First-principles data

| Crystal | Space group | Case | measured | Functional | Remark | Result |
|---|---|---|---|---|---|---|
| alpha-tungsten monoboride | - | - | - | r²SCAN+rVV10 | - | electronic DOS in a window of about ±0.2 eV centered on the Fermi energy 0.280 states/eV per atom |
| Ni2AgSn | Fm-3m | +3.6% biaxial strain in the (110) plane | - | DFT (PBE) | - | electronic DOS in a window of about ±0.2 eV centered on the Fermi energy 0.576 states/eV per atom; mean magnitude of the group velocity on the Fermi surface 6.042 10⁵ m/s |
| ordered W0.8Mo0.2N | Cm | at 12 GPa | - | r2SCAN meta-GGA | - | electronic DOS in a window of about ±0.2 eV centered on the Fermi energy 0.494 states/eV per atom |
| ReSSe | P63mc | at 1 GPa | - | PBE+D3(BJ) | doubtful: the k-mesh, or the interpolation on it, may be too coarse | electronic DOS in a window of about ±0.2 eV centered on the Fermi energy 0.706 states/eV per atom |
| Ni2Pt | I4/mmm | on the lattice of FeNi2 | - | LAK | - | electronic DOS in a window of about ±0.2 eV centered on the Fermi energy 0.950 states/eV per atom; mean magnitude of the group velocity on the Fermi surface 4.074 10⁵ m/s; spin polarization ratio near the Fermi energy -70.55 %; largest single-site spin moment (m_max) 0.808 μB |
| magnesium ditelluride (MgTe2) | R-3m | - | - | DFT (PBEsol) | doubtful | electronic DOS in a window of about ±0.2 eV centered on the Fermi energy 0.132 states/eV per atom |
| Bi2Ca4NP | Amm2 | - | - | r²SCAN+SOC | - | electronic DOS in a window of about ±0.2 eV centered on the Fermi energy 0.211 states/eV per atom |
| BaGd | Pm-3m | +2% biaxial strain in the (001) plane | - | DFT (PBE) | doubtful | electronic DOS in a window of about ±0.2 eV centered on the Fermi energy 2.363 states/eV per atom; spin polarization ratio near the Fermi energy -31.04 % |
| MgPb | Pmma | +3% biaxial strain in the (001) plane | - | DFT (PBEsol) | - | electronic DOS in a window of about ±0.2 eV centered on the Fermi energy 0.427 states/eV per atom; average in-plane normal stress (+ tensile, − compressive) 1.053 GPa |
| AgIn | P4/mmm | - | - | revPBE | - | electronic DOS in a window of about ±0.2 eV centered on the Fermi energy 0.330 states/eV per atom; mean magnitude of the group velocity on the Fermi surface 12.03 10⁵ m/s |
| In3Pt2Sn | R3m | - | - | optB88-vdW | - | electronic DOS in a window of about ±0.2 eV centered on the Fermi energy 0.405 states/eV per atom |
| CoPd | P3m1 | +1.5% uniaxial strain along [1-100], other dimensions held | unstrained CoPd (alloy, Fm-3m): ordered moment 2 μB (for Co, neutron diffuse scattering) | DFT (PBEsol) | - | electronic DOS in a window of about ±0.2 eV centered on the Fermi energy 0.954 states/eV per atom; spin polarization ratio near the Fermi energy -67.98 %; largest single-site spin moment (m_max) 1.951 μB; energy difference ΔE with respect to the unstrained lattice 2.905 meV atom⁻¹; tension-positive uniaxial stress 4.814 GPa |
| As2GaIn2Sb | P3m1 | +3.6% shear strain between [1-100] and [0001] | - | DFT (PBEsol) | - | electronic DOS in a window of about ±0.2 eV centered on the Fermi energy 0.062 states/eV per atom; energy difference ΔE with respect to the unstrained lattice 2.565 meV atom⁻¹; shear component of the stress tensor 0.799 GPa |
| Cu3Ni3Sn2 | R-3m | - | - | DFT (PBE) | - | electronic DOS in a window of about ±0.2 eV centered on the Fermi energy 0.436 states/eV per atom |
| PdS6Ta2 | - | ultrathin sheet, +3.2% biaxial strain in its plane | - | DFT (PBE) | - | electronic DOS in a window of about ±0.2 eV centered on the Fermi energy 0.111 states/eV per atom; energy difference ΔE with respect to the unstrained lattice 23.44 meV atom⁻¹; mean normal membrane stress (tension positive) 3.441 N/m |
| WMoS6 | Amm2 | +4.5% biaxial strain in the (001) plane, other dimensions held | - | rVV10 | doubtful | electronic DOS in a window of about ±0.2 eV centered on the Fermi energy 0.278 states/eV per atom |